Simulation summary

HLE16 gives tetragonal CuAl₃In₂Se₈ (space group P4̄) a mean electron effective mass of 0.29 m_e.
PBEsol gives Fe5Ni6Al (space group Immm) a formation energy of -0.15 eV/atom.
LDA gives RuIr2Si2 (space group P-3m1) a formation energy of -0.55 eV/atom.
optB88-vdW gives tetragonal Rh₄NiAl₅ (space group P4/mmm) (remark: doubtful: it includes the strain energy of another functional's geometry) a formation energy of -0.98 eV/atom.
r²SCAN predicts that orthorhombic MgZr₃O (space group Cmcm) has an elastic Debye temperature of 434.7 K.
PET-OMat-S (machine-learned potential) predicts that tetragonal HfTiMoPd (space group P4mm) (+3.6% (001) biaxial strain, out-of-plane dimension fixed) has an energy relative to the unstrained cell of 44.78 meV/atom and a mean in-plane stress, positive in tension of 10.76 GPa.
r²SCAN+SOC predicts that monoclinic ordered ZrPtSi₀.₂₅Ge₀.₇₅ (space group Pm) has a volume of 16.9 Å³/atom.
PBEsol gives Ba3In2O5Se (space group P4/mmm) a formation energy of -2.16 eV/atom.
r²SCAN gives Ti2WMoCo8 (space group P3m1) (remark: doubtful) a net magnetic moment of 0.96 μB/atom.
MACE-MPA-0 (machine-learned potential) predicts that orthorhombic Co₆Ga₅Al (space group Cmmm) has a volume of 11.9 Å³/atom.
PET-OMat-S (machine-learned potential) predicts that Ti2TaMn (space group I4/mmm) has an elastic constant C44 of 55.90 GPa, a Poisson's ratio (Hill average) of 0.331, a longitudinal speed of sound in a polycrystal of 5.141 km/s, a transverse speed of sound in a polycrystal of 2.582 km/s and an elastic Debye temperature of 345.3 K.
LDA gives monoclinic MgPb₂SnTe₃S (space group Pm) a hole mass (harmonic mean over directions) of 0.192 m_e.
r²SCAN gives tetragonal LiSr₂CuO₄ (space group P4/mmm) a mean electron effective mass of 1.31 m_e.
WC predicts that tetragonal Co₃Ga₂Al (space group I4/mmm) (I4/mmm-type order, 67% pairs of dissimilar atoms) has a density of states within about 0.4 eV of the Fermi level of 0.586 states/eV per atom.
PBEsol gives monoclinic Ti₃Co₂PtSi₃ (space group Cm) ([001] axis strained uniaxially by +1%) a volume of 14.5 Å³/atom.
PBEsol gives VPt2Al4 (space group R-3m) (remark: not the ground state) an elastic constant C33 of 283.0 GPa, an elastic constant C44 of 69.74 GPa, a highest zone-centre vibration of the computed cell of 365.9 cm⁻¹, a largest spin moment on one atom of 1.988 μB, a Poisson's ratio (Hill average) of 0.283 and a longitudinal speed of sound in a polycrystal of 5.584 km/s.
r²SCAN predicts that rhombohedral Sc₄RhCu₂In (space group R3̄m) (shear strain of +1.5% between the [0001] and [11̄00] directions) has a mean distance to the nearest neighbour of 2.769 Å, a shortest distance from Cu to its first shell of neighbours of 2.779 Å and a longest distance from Cu to its first shell of neighbours of 3.424 Å.
rev-vdW-DF2 predicts that cubic PbO (space group F4̄3m) has an energy relative to the P4/nmm structure of 221.8 meV/atom.
Experiment gives AgAlS2 (I-42d) a volume of 20.80 Å³/atom (diffraction). OFR2 predicts that chalcopyrite AgAlS₂ has a volume of 20.8 Å³/atom.
PBEsol gives tetragonal NdYIn₂Al₄ (space group P4/mmm) a volume of 20.8 Å³/atom.
HSE06 predicts that cubic ScOs₂ (space group Fd3̄m) has a Poisson's ratio (Hill average) of 0.453.
optB88-vdW gives C2H6IBi (space group Pbca) a formation energy of -0.18 eV/atom.
PBEsol+D3 gives cubic HgSnBi₂ (space group Fm3̄m) a density of states within about 0.2 eV of the Fermi level of 0.665 states/eV per atom and a mean Fermi velocity of 8.119 10⁵ m/s.
rVV10 gives triclinic C₆H₁₄F₂N₂O₁₀Sn₂ (space group P1̄) (at 2 GPa) (remark: doubtful) a hole mass (harmonic mean over directions) of 2.696 m_e.